r2SCAN meta-GGA run on MnO (space group R-3m, No. 166), Ag_Mn defect, doped at 1 in 14, biaxially strained by -3.6% in the (0001) plane finished: calculated largest Eg near the Fermi energy = 0.866 eV, calculated HOMO-LUMO gap = 0.000 eV; vs experiment: undoped MnO (Fm-3m): band gap = 4.1 eV (powder, O K-edge x-ray emission and absorption)
DD-RSH-CAM run on MgCd2Zn3S6 (space group P3m1, No. 156) finished: calculated largest Eg near the Fermi energy = 3.166 eV, calculated HOMO-LUMO gap = 3.166 eV
HSE06 hybrid DFT run on rock-salt PbSe finished: calculated largest Eg near the Fermi energy = 0.827 eV, calculated HOMO-LUMO gap = 0.827 eV; vs experiment: band gap = 0.27 eV (powder, diffuse reflectance)
HSE06 hybrid DFT run on Mg3Cd3Zn2O8 (space group Amm2), neutral Mg-on-Cd antisite (site 2 of 2), 32-atom cell finished: calculated largest Eg near the Fermi energy = 2.145 eV, calculated HOMO-LUMO gap = 2.145 eV
GGA-PBEsol run on Rb4K2Fe2O5 (space group Cm, No. 8) finished: calculated largest Eg near the Fermi energy = 1.294 eV, calculated HOMO-LUMO gap = 1.294 eV
DSH run on AgAlO2 (space group Pna21, No. 33) finished: calculated largest Eg near the Fermi energy = 3.780 eV, calculated HOMO-LUMO gap = 3.780 eV; vs experiment: band gap = 2.95 eV (powder)
r²SCAN0 run on pyrochlore Ca2Nb2O7, Ru_Ca defect, 1 out of 8 finished: calculated largest Eg near the Fermi energy = 2.385 eV, calculated HOMO-LUMO gap = 2.385 eV, net spin magnetization integrated over the cell = 4 μ_B, maximum spin magnetic moment on a single atom = 2.699 μ_B; vs experiment: undoped Ca2Nb2O7 (phase not stated): band gap = 4.3 eV (powder)
HSE06 hybrid DFT run on K2ZnTe2 (space group C2/c) finished: calculated largest Eg near the Fermi energy = 2.912 eV, calculated HOMO-LUMO gap = 2.912 eV; vs experiment: K2ZnTe2 (Ibam): band gap = 3.0 eV (powder, optical)
r²SCAN+rVV10 run on SnGeO4 (space group C2/m, No. 12) finished: calculated largest Eg near the Fermi energy = 2.958 eV, calculated HOMO-LUMO gap = 2.958 eV
HSE06 hybrid DFT run on In2Al5Sb7 (space group I-4m2, No. 119), Cd_Al defect (site 3 of 3), 1 out of 10 finished: calculated largest Eg near the Fermi energy = 1.230 eV, calculated HOMO-LUMO gap = 0.000 eV
DSH run on VS2N3Cl2 (space group P-1), neutral N vacancy (next to 2 S), 32-atom cell finished: calculated largest Eg near the Fermi energy = 2.268 eV, calculated HOMO-LUMO gap = 2.268 eV, net spin magnetization integrated over the cell = 1 μ_B, maximum spin magnetic moment on a single atom = 1.292 μ_B
HSE06 hybrid DFT run on InAl3As2Sb2 (space group Cmm2, No. 35), neutral Va_In defect, supercell of 32 atoms finished: calculated largest Eg near the Fermi energy = 0.355 eV, calculated HOMO-LUMO gap = 0.000 eV